Simulation summary

SrCr2O4 in P2_1/m, No. 11; r2SCAN+rVV10; volume 12 Å³ per atom [experimental value: SrCr2O4 (Pmmn): volume = 12.51 Å³/atom (diffraction)]
Cs2NaCo(CN)6 (cesium sodium hexacyanocobaltate(III)) in Fm-3m, No. 225; HSE06 hybrid DFT; calculated VBM–CBM gap 6.9 eV
scheelite-type sodium bismuth tungstate in I-4, No. 82; HSE06 hybrid DFT; calculated Eg (direct) 4.82 eV; density 7.53 g cm⁻³; formation energy ΔEcp relative to the most competing phases 1 meV/atom [experimental value: NaBiW2O8 (alloy, I41/a): band gap = 3.47 eV (optical absorption)]
Pa2RhSb4 in P-4m2, No. 115; DFT (PBE); magnetic moment per atom 0.0 μB per atom
CrVCl4 in C2/c, element: Cr; r2SCAN+U+V (U and V by linear response); maximum local magnetic moment (r2SCAN+U+V) 3.49 μB
LaNi4Al in Cmmm, No. 65; r2SCAN meta-GGA; magnetic moment per atom 0.0 μB per atom
BaMn2UO6 in Fm-3m, No. 225; r2SCAN+U (remark: the magnetic order is undecided); magnetic moment per atom 1.0 μB per atom
CsGaTe2 in I-4m2, No. 119; r2SCAN meta-GGA; calculated VBM–CBM gap 0.7 eV
chalcopyrite cadmium silicon arsenide; r2SCAN meta-GGA; volume 24 Å³ per atom
ZrCu4In in F-43m, No. 216; r2SCAN meta-GGA; density 8.75 g cm⁻³; formation energy ΔEcp relative to the most competing phases 27 meV/atom; crystal binding energy relative to isolated atoms 4.10 eV atom⁻¹; DOS at the Fermi level 0.53 per eV per atom
Ni3Ga3Ge4 in Im-3m, No. 229, treated as non-magnetic; r2SCAN meta-GGA; ΔEf -0.1 eV atom⁻¹
K2AgCl3 in P63/mmc; r2SCAN+rVV10; density 2.79 g cm⁻³; formation energy ΔEcp relative to the most competing phases 92 meV/atom; crystal binding energy relative to isolated atoms 3.15 eV atom⁻¹
SmPtSi in P63/mmc; DFT (PBE) (remark: 4f moments left out); magnetic moment per atom 0.0 μB per atom
MgBe2P2 in P-3m1, No. 164; HSE06 hybrid DFT; calculated VBM–CBM gap 1.3 eV
MgCoFe4O8 in F-43m, start: HSE06; DFT (HSE06); HSE06 starting-point band gap for G0W0 1.86 eV
HfGeTe4 in Pmn2_1, No. 31; r2SCAN+rVV10; calculated Eg (direct) 0.80 eV
β-B2O3 in Cmc21; DD-r2SCANH; calculated VBM–CBM gap 12.8 eV [experimental value: B2O3 (α, hexagonal, P3121): band gap = 9.0 eV]
FeH(OH)F2·H2O in Cm, No. 8; r2SCAN+rVV10; volume 9 Å³ per atom
VCl3 (vanadium(III) chloride) in Fddd, No. 70; r2SCAN+U+rVV10; magnetic moment per atom 0.5 μB per atom
Cs3HgBr5 in Pnma, No. 62; r2SCAN+rVV10; ΔEf -1.6 eV atom⁻¹
Ti2BS in P-3m1, No. 164; DFT (PBE); magnetic moment per atom 0.0 μB per atom
Li2BaSb2 in I4/mmm, No. 139; r2SCAN+rVV10; ΔEf -1.0 eV atom⁻¹
AuSnF8 in C2/m, No. 12; r2SCAN meta-GGA; magnetic moment per atom 0.0 μB per atom
Sr2YbTaO6 in P21/c; PBEsol with Hubbard-I f levels; calculated Hubbard-I band gap, where it vanishes or is determined by a 4f level 4.2 eV